Calculated properties

crystal  symmetry  system  experiment  theory  remark  result
Zr2TiCu3  P4/mmm  -  -  r²SCAN  -  lattice parameter a 3.194 Å; unit cell dimension c 9.616 Å; mass density 7.127 g/cm3; average nearest-neighbor distance 2.731 Å
ordered Ti2Mo0.5W0.5SeTe5  Cm  -3% uniaxial strain along [010]  -  r2SCAN+rVV10  -  lattice parameter a 14.03 Å; lattice constant b 10.58 Å; unit cell dimension c 6.345 Å; mass density 6.823 g/cm3; average nearest-neighbor distance 2.646 Å; shortest Te–neighbor distance in the first coordination shell 2.721 Å
SiSSe  Pmm2  -  SiSSe (phase not stated): density = 2.67 g/cm³ (orthorhombic, shock-synthesised, X-ray density)  HSE06+D3  -  lattice parameter a 3.401 Å; lattice constant b 3.507 Å; unit cell dimension c 5.958 Å; mass density 3.252 g/cm3; average nearest-neighbor distance 2.198 Å
Ag2P2S7  C2/m  -  -  r²SCAN  -  lattice parameter a 9.053 Å; lattice constant b 10.33 Å; unit cell dimension c 5.685 Å; mass density 3.337 g/cm3; average nearest-neighbor distance 2.108 Å; β angle of the conventional unit cell 109.9 °
Cu2MgCl4  Aem2  at 0.5 GPa  -  GGA-PBEsol  -  lattice parameter a 7.355 Å; lattice constant b 7.649 Å; unit cell dimension c 10.52 Å; mass density 3.290 g/cm3; average nearest-neighbor distance 2.275 Å; shortest Mg–neighbor distance in the first coordination shell 2.330 Å
Ba2SrHf3O9  P4/mmm  at 1.5 GPa  -  r²SCAN  -  lattice parameter a 4.133 Å; unit cell dimension c 12.40 Å; mass density 8.170 g/cm3; average nearest-neighbor distance 2.230 Å; shortest Hf–neighbor distance in the first coordination shell 2.032 Å; longest Hf bond length in the first coordination shell 2.087 Å
C14H10N4O4  P-1  -  a = 3.684, b = 7.582, c = 12.451 Å (single crystal, 298 K, single-crystal X-ray diffraction, on the paper's own axes)  HSE06+D3  -  lattice parameter a 3.743 Å; lattice constant b 7.558 Å; unit cell dimension c 12.28 Å; mass density 1.471 g/cm3; average nearest-neighbor distance 1.137 Å; shortest H–neighbor distance in the first coordination shell 1.045 Å
Mn3Cr5Fe3Si5  R3m  -3% biaxial strain in the (0001) plane  -  r²SCAN  doubtful  lattice parameter a 7.868 Å; unit cell dimension c 10.14 Å; mass density 6.717 g/cm3; average nearest-neighbor distance 2.384 Å; shortest Si–neighbor distance in the first coordination shell 2.325 Å; longest Si bond length in the first coordination shell 2.934 Å
delafossite PdCoO2  -  +2% uniaxial strain along [0001]  unstrained PdCoO2 (3R delafossite, R-3m): a = 2.83, c = 17.73 Å (300 K)  r²SCAN  -  lattice parameter a 2.810 Å; unit cell dimension c 18.11 Å; mass density 7.937 g/cm3; average nearest-neighbor distance 1.932 Å; shortest Pd–neighbor distance in the first coordination shell 2.034 Å; longest Pd bond length in the first coordination shell 2.034 Å
C16H6S6  C2/c  at 0.5 GPa  C16H6S6 (C2/c): a = 33.689, b = 3.883, c = 11.105 Å (160 K, X-ray diffraction, on the paper's own axes)  r2SCAN+D3(BJ)  -  lattice parameter a 33.30 Å; lattice constant b 3.804 Å; unit cell dimension c 10.94 Å; mass density 1.908 g/cm3; average nearest-neighbor distance 1.331 Å; shortest H–neighbor distance in the first coordination shell 1.078 Å
MgPdAu6  I4/mmm  -1.6% biaxial strain in the (001) plane  -  r²SCAN  -  lattice parameter a 3.978 Å; unit cell dimension c 17.14 Å; mass density 16.07 g/cm3; average nearest-neighbor distance 2.814 Å; shortest Pd–neighbor distance in the first coordination shell 2.813 Å; longest Pd bond length in the first coordination shell 2.854 Å
SC16 GaAs  Pa-3  -1.5% uniaxial strain along [111]  unstrained GaAs (zincblende, F-43m): density = 5.316 g/cm³ (300 K)  r²SCAN  -  lattice parameter a 6.941 Å; mass density 5.746 g/cm3; average nearest-neighbor distance 2.411 Å; shortest As–neighbor distance in the first coordination shell 2.406 Å; longest As bond length in the first coordination shell 2.511 Å; average transverse strain 0.315 %
β-BaCu2S2  -  -  a = 3.91 Å  r²SCAN  -  lattice parameter a 3.888 Å; unit cell dimension c 12.63 Å; mass density 5.713 g/cm3; average nearest-neighbor distance 2.565 Å; shortest Ba–neighbor distance in the first coordination shell 3.269 Å; longest Ba bond length in the first coordination shell 3.269 Å
Hf3Ti2In3  Immm  -  -  r²SCAN  -  lattice parameter a 4.163 Å; lattice constant b 4.311 Å; unit cell dimension c 18.18 Å; mass density 9.931 g/cm3; average nearest-neighbor distance 2.972 Å; shortest Hf–neighbor distance in the first coordination shell 2.996 Å
Cu3CS4  I-42m  -1% uniaxial strain along [001]  -  r²SCAN  -  lattice parameter a 5.045 Å; unit cell dimension c 9.618 Å; mass density 4.489 g/cm3; average nearest-neighbor distance 2.011 Å; shortest S–neighbor distance in the first coordination shell 1.858 Å; longest S bond length in the first coordination shell 1.858 Å
Mn2CoS2O4  Cm  +1.6% uniaxial strain along [010]  -  r2SCAN+rVV10  -  lattice parameter a 15.31 Å; lattice constant b 2.933 Å; unit cell dimension c 5.209 Å; mass density 4.216 g/cm3; average nearest-neighbor distance 1.976 Å; shortest Co–neighbor distance in the first coordination shell 1.886 Å
Cs2IrF6  P-3m1  -  a = 6.24, c = 5 Å (hexagonal, X-ray powder diffraction)  GGA-PBEsol  -  lattice parameter a 6.185 Å; unit cell dimension c 5.027 Å; mass density 5.704 g/cm3; average nearest-neighbor distance 2.209 Å
Zr2Ni4GaSb  P-3m1  +2% uniaxial strain along [1-100]  -  r²SCAN  -  lattice parameter a 4.188 Å; unit cell dimension c 8.136 Å; mass density 8.294 g/cm3; average nearest-neighbor distance 2.529 Å; shortest Sb–neighbor distance in the first coordination shell 2.526 Å; longest Sb bond length in the first coordination shell 2.541 Å
Ca8Zn6CdSn  Cmmm  -  -  r²SCAN  doubtful: the k-mesh, or the interpolation on it, may be too coarse  lattice parameter a 7.368 Å; lattice constant b 14.82 Å; unit cell dimension c 7.446 Å
Ta5W4Mo  P4/mmm  -  -  r²SCAN  -  lattice parameter a 3.223 Å; unit cell dimension c 16.12 Å; mass density 17.21 g/cm3; average nearest-neighbor distance 2.789 Å
NaLiPb2S3  Cm  -  -  GGA-PBEsol  -  lattice parameter a 13.73 Å; lattice constant b 4.187 Å; unit cell dimension c 6.765 Å; mass density 5.021 g/cm3; average nearest-neighbor distance 2.563 Å; β angle of the conventional unit cell 113.2 °
In6NP3As2  Pm  -  -  r²SCAN  -  lattice parameter a 7.132 Å; lattice constant b 4.117 Å; unit cell dimension c 10.06 Å; mass density 5.318 g/cm3; average nearest-neighbor distance 2.441 Å; β angle of the conventional unit cell 90.43 °
Mg3Y4Ga  P4/mmm  +3% biaxial strain in the (001) plane  -  r²SCAN  -  lattice parameter a 3.840 Å; unit cell dimension c 14.62 Å; mass density 3.838 g/cm3; average nearest-neighbor distance 3.251 Å; shortest Mg–neighbor distance in the first coordination shell 3.287 Å; longest Mg bond length in the first coordination shell 3.840 Å
Nb7Sn  I4/mmm  -1.2% biaxial strain in the (110) plane  -  r²SCAN  -  lattice parameter a 4.699 Å; unit cell dimension c 13.27 Å; mass density 8.720 g/cm3; average nearest-neighbor distance 2.842 Å; shortest Nb–neighbor distance in the first coordination shell 2.814 Å; longest Nb bond length in the first coordination shell 3.494 Å